Computed values

Crystal & System & Theory & Volume [Å³/atom] & experiment \\
\hline
zincblende InP & biaxial ε$_{∥}$ = -1%, (001) plane & PET-MAD-S 1.6 (machine-learned potential) & 25.5 & unstrained InP (F-43m): volume = 25.03 Å³/atom (diffraction) \\